Computed values

TaN (P-62m); LAK; density of states within about 0.2 eV of the Fermi level 0.079 states/eV per atom
orthorhombic PbPd<sub>3</sub>S<sub>4</sub> (Pmmm, No. 47); LAK (remark: doubtful: it includes the strain energy of another functional's geometry); formation energy -0.36 eV/atom
SnPtS4 (P-3m1); rVV10; elastic constant C33 33.12 GPa; elastic constant C44 13.48 GPa
orthorhombic Ag<sub>3</sub>Bi<sub>2</sub>In<sub>3</sub> (Pmm2, No. 25), at 4 GPa; DFT (LDA); density of states within about 0.2 eV of the Fermi level 0.418 states/eV per atom
orthorhombic AuCuSn<sub>8</sub> (C222, No. 21); DFT (PBE); formation energy -0.02 eV/atom
L11 CuNi (R-3m, No. 166); LAK; magnetic moment 0.30 μB/atom
GaN; r²SCAN+D3(BJ); bulk modulus 201 GPa [experimental value: bulk modulus 210 GPa (wurtzite, Brillouin scattering)]
orthorhombic Cd<sub>2</sub>PbS<sub>4</sub>Sn (Cmmm, No. 65); DFT (r2SCAN); density 6.166 g/cm³; mean distance to the nearest neighbour 2.817 Å; lattice constant a 8.033 Å; lattice constant b 11.34 Å; lattice constant c 4.014 Å; mean distance from the Cd site to its 6 nearest neighbours 2.838 Å
orthorhombic BaLi<sub>4</sub>MgSi<sub>2</sub> (Pmm2, No. 25), -1.2% biaxial strain in the (100) plane; MACE-MPA-0 (machine-learned potential) (remark: doubtful: it relaxed to a cell whose proportions differ from the given one's by over 8%); energy relative to the unstrained cell 0.929 meV/atom; mean in-plane stress, positive in tension -0.613 GPa
cubic BaO<sub>3</sub>Sn; DFT (PBE); shear modulus (Hill average) 88.48 GPa; Young's modulus (Hill average) 217.6 GPa; elastic constant C11 249.9 GPa; elastic constant C12 76.05 GPa; elastic constant C44 89.55 GPa [experimental value: shear modulus 99.9 GPa (ceramic, 298 K, 95% dense), Young's modulus 244 GPa (cubic, ceramic)]
In<sub>2</sub>Se<sub>4</sub>Sn, two-dimensional crystal; DFT (PBE); density of states within about 0.2 eV of the Fermi level 0.270 states/eV per atom
CdF<sub>2</sub>, two-dimensional crystal, +3.2% uniaxial strain along a shortest lattice vector; DFT (r2SCAN); energy relative to the unstrained cell 4.100 meV/atom; uniaxial stress, positive in tension 1.302 N/m
monoclinic LaLuO<sub>3</sub> (P2<sub>1</sub>/m, No. 11); DFT (PBE); volume 14.6 Å³/atom
CoPt3Ni2 (C2/m), -0.75% biaxial strain in the (001) plane; SevenNet-l3i5 (machine-learned potential); energy relative to the unstrained cell 1.136 meV/atom; mean in-plane stress, positive in tension -1.801 GPa
trigonal N<sub>2</sub>SiZn (P3m1, No. 156), +1.2% biaxial strain in the (0001) plane; GW (G0W0@PBE); theoretical band gap 1.60 eV
14H-SiC (P3m1), -2.4% biaxial strain in the (0001) plane; GFN1-xTB (tight binding); volume 10.9 Å³/atom [experimental value: unstrained SiC (P3m1): volume 10.35 Å³/atom (diffraction)]
rhombohedral BiGa<sub>2</sub>InO<sub>6</sub> (R-3, No. 148), R-3 order with 100% unlike pairs; SevenNet-l3i5 (machine-learned potential); formation energy -1.53 eV/atom
cubic GaP (Pa-3, No. 205); PET-OMat-S (machine-learned potential); bulk modulus 71 GPa [experimental value: GaP (F-43m): bulk modulus 88 GPa (293 K)]
hexagonal C<sub>2</sub>SiZr (P6<sub>3</sub>mc, No. 186); SevenNet-0 (machine-learned potential) (remark: without LO-TO splitting); highest zone-center phonon 820 cm-1
rutile-type O<sub>2</sub>W; DFT (r2SCAN); density of states within about 0.2 eV of the Fermi level 0.291 states/eV per atom
hexagonal CuZr (P-6m2, No. 187); DFT (PBE); formation energy 0.15 eV/atom
monoclinic Al<sub>2</sub>BGaP<sub>4</sub> (Pm, No. 6), -1% biaxial strain in the (001) plane; DFT (PBE); longest distance from P to its first shell of neighbours 2.426 Å; strain normal to the (001) plane 0.823 %
AuAg (P63/mmc), on the lattice of AuSn; DFT (PBE); density of states within about 0.2 eV of the Fermi level 0.302 states/eV per atom; mean Fermi velocity 8.436 10⁵ m/s
SnSi5C6 (Cm), -2.4% biaxial strain in the (001) plane; LAK; theoretical band gap 2.64 eV